DFT results

| Compound | Symmetry | Case | Functional | Remark | Result | experiment |
|---|---|---|---|---|---|---|
| monoclinic MgGeO₃ (magnesium metagermanate) | Cm | - | GGA-PBEsol | - | average bond length from Ge to its 4 closest atoms 1.847 Å | - |
| HfNi2Cu | I4/mmm | (100) surface, 3.8 Å film | r²SCAN | - | mean distance to the closest neighbouring atom 2.451 Å; vertical distance between the film's topmost and bottommost nuclei 2.135 Å; smallest interatomic separation 2.395 Å | - |
| monoclinic Y₂Pt₆P | C2/m | - | HSE06 | - | average DOS within approximately ±0.4 eV of the Fermi level 0.280 states/eV per atom; VRH shear modulus G 59.26 GPa; E_VRH 160.1 GPa; Hill-averaged Poisson ratio 0.351 | - |
| tetragonal Ni₉AlGe₂ | P4/mmm | Al(Ge)[0] defect, 48-atom supercell, elemental reference states | GGA-PBEsol | - | defect formation energy -0.4 eV | - |
| Li3Ca2Sc3 | Amm2 | - | GGA-PBEsol | - | cell volume per atom 25 Å^3/atom | - |
| ScInN2 | Pm | Ga substituting for In (site 1 of 3), 1 in 6 | HSE06 | doubtful: it includes the strain energy of another functional's geometry | substitution energy E_sub -0.4 eV | - |
| tetragonal FeCo₂Pt | P4mm | - | GGA-PBEsol | - | unit cell dimension a 2.622 Å; cell length c 6.960 Å; ρ_calc 12.79 g/cm^3; mean distance to the closest neighbouring atom 2.477 Å; smallest interatomic separation 2.397 Å | - |
| MgHgS2 | R-3m | - | GGA-PBEsol | - | formation enthalpy -0.8 eV per atom | - |
| Ca4RhAg3 | R-3m | Pd substituting for Rh, 1 in 4 | r²SCAN | - | unit cell dimension a 5.128 Å; cell length c 25.01 Å; average nearest-neighbor distance at the 8-coordinate dopant site 3.113 Å; volumetric strain based on volume per atom 0.764 % | - |
| 1T-titanium diselenide | P-3m1 | Lu(Ti) defect, 5.56% Lu substitution | r2SCAN+D3(BJ) | - | average DOS within approximately ±0.4 eV of the Fermi level 0.236 states/eV per atom | - |
| orthorhombic Hf₄C₃O | Cmmm | N(C) defect (site 1 of 2), 1 out of 12 | r2SCAN+D3(BJ)+SOC | - | average DOS within approximately ±0.4 eV of the Fermi level 0.220 states/eV per atom | - |
| Nb2RuIr9 | P4/mmm | neutral Nb vacancy, 48-atom cell, from the pure elements | SG4 | doubtful: it includes the strain energy of another functional's geometry | defect formation energy 4.4 eV | - |
| tetragonal Hf₄ZrN₄ | I4/m | W(Hf) defect, 1 out of 16 | r²SCAN | - | substitution energy E_sub 3.2 eV | - |
| orthorhombic Ba₂VN₃ | Cmcm | Vac(N)[0] defect (5-fold site), 36-atom supercell, elemental reference states | HSE06 | doubtful: it includes the strain energy of another functional's geometry | defect formation energy 2.4 eV | - |
| Ag5Cu4 | Fmm2 | (010) surface, 11.8 Å film | HSE06 | doubtful: it includes the strain energy of another functional's geometry | γ_surf 0.9 J/m² | - |
| orthorhombic Ti₃Pt₂NiGe₃(010) | Imm2 | 12.3-Å-thick slab | vdW-DF3-opt1 | - | workfunction 4.5 eV | - |
| tetragonal V₅MoFe₄ | P4/mmm | - | r²SCAN | doubtful | cell volume per atom 13 Å^3/atom | - |
| L12 Fe₃Ga | - | - | PBEsol+DMFT | - | max. long-lived d moment (PM state) 1.651 μB; largest instantaneous d-shell moment m_inst 2.256 μB | - |
| monoclinic Sc₆GeTe₅(010) | C2/m | 18.3-Å-thick slab | GGA-PBEsol | - | γ_surf 0.7 J/m² | - |
| rhombohedral CuS₂ (copper disulfide) | R-3m | - | GGA-PBEsol | - | average DOS within approximately ±0.4 eV of the Fermi level 0.385 states/eV per atom | - |
| tetragonal LuPO₄ (lutetium phosphate) | I4₁/a | (001) surface, 8.2-Å-thick slab | GGA-PBEsol | - | calculated minimum vertical band gap 4.958 eV | bulk LuPO4 (I41/amd): optical gap 8.6 eV (host exciton creation energy) |
| monoclinic LiLaAu₂Zn₂ | C2/m | - | HSE06 | - | calculated band gap Eg 0.0 eV | - |
| triclinic K₂AuI₂Br₃ | P1 | - | GGA-PBEsol | - | formation enthalpy -1.0 eV per atom | - |
| Y₈Ti | - | (100) film, thickness ≈ 10 Å, indexed as {110} in the underlying cubic cell | GGA-PBEsol | - | workfunction 3.0 eV | - |